Simulation summary

beta-TeO$_2$ [No. 61], +1.6% strain along [001], no Poisson relaxation | HSE06+D3 | calculated E$_g$: 3.50 eV; vs expt.: unstrained TeO2 (Pbca): optical gap 3.7 eV (optical absorption)
monoclinic Co$_4$Ag$_3$Al [No. 8] | TM | calculated E$_g$: 0.00 eV
tetragonal Nb$_2$Mo$_5$ [No. 139] | HSE06 hybrid DFT | calculated E$_g$: 0.00 eV
orthorhombic BaCuSO [No. 47], +1.5% strain along [001], no Poisson relaxation | r²SCAN+D3(BJ)-ATM | calculated E$_g$: 0.00 eV
monoclinic CuInBr$_4$ [No. 12], -2.4% (100) biaxial strain | HSE06 hybrid DFT (remark: doubtful: the differences between the cells may be largely numerical noise or rounding) | calculated E$_g$: 1.00 eV
monoclinic Pb$_2$Zr$_3$O$_8$ [No. 12], +1% (010) biaxial strain | MN12-SX (remark: doubtful: the k-points may have missed a band edge, or a crossing of bands) | calculated E$_g$: 4.46 eV
tetragonal SrNbPS$_2$ [No. 123] | LAK | calculated E$_g$: 0.00 eV
InPS [C2/m] | PBEsol+D3(BJ) | calculated E$_g$: 0.74 eV
tetragonal Mn$_2$RuAuSb$_2$ [No. 115], uniaxial strain ∥ [110]: +1% | rMS-RPBEl | calculated E$_g$: 0.00 eV
tetragonal Ti$_8$Re [No. 139] | HSE12s | calculated E$_g$: 0.00 eV
orthorhombic CdAlBr$_5$ [No. 71] | optB88-vdW | calculated E$_g$: 0.00 eV
Hg5S2Se2Te [C2/m] | HSE06 hybrid DFT | calculated E$_g$: 0.00 eV
tetragonal Nb$_5$V$_2$ [No. 139], -3.6% (001) biaxial strain | DFT (PBEsol) | calculated E$_g$: 0.00 eV
orthorhombic PtPd$_5$Ni$_6$ [No. 25] | vdW-DF2 | calculated E$_g$: 0.00 eV
Zr2Ti2CrN5 [Cm], spins up-up-down | sX-LDA | calculated E$_g$: 0.00 eV
Cd3In [Pm-3m], +0.8% biaxial strain in the (001) plane | HSE06 hybrid DFT | calculated E$_g$: 0.00 eV
orthorhombic Co$_2$Ag$_3$Ir$_3$ [No. 38] | SCAN+rVV10 | calculated E$_g$: 0.00 eV
cubic perovskite BaTiO$_3$ | DD-RSH-CAM | calculated E$_g$: 4.14 eV; vs expt.: band gap 3.41 eV (thermal gap from high-temperature equilibrium conductivity (above 600 C), conductivity minimum vs PO2)
hexagonal TiFe$_6$Ge$_4$Si$_2$ [No. 191], uniaxial strain ∥ [1-100]: +3% | HSEsol | calculated E$_g$: 0.00 eV
orthorhombic Pb$_2$ZrSnO$_6$ [No. 25] | HSE06 hybrid DFT | calculated E$_g$: 3.85 eV
cubic Sr$_2$RuAlO$_6$ [No. 225], +2% (001) biaxial strain | HSE06 hybrid DFT (remark: not the ground state) | calculated E$_g$: 1.79 eV
monoclinic FeSeO [No. 14], +2.4% (100) biaxial strain | v2-sregTM | calculated E$_g$: 0.90 eV
rhombohedral COSe [No. 160] | PBEsol+D3(BJ) | calculated E$_g$: 3.55 eV
rhombohedral Hf$_2$Al$_2$NbN$_5$ [No. 166] | DFT (PBEsol) | calculated E$_g$: 0.00 eV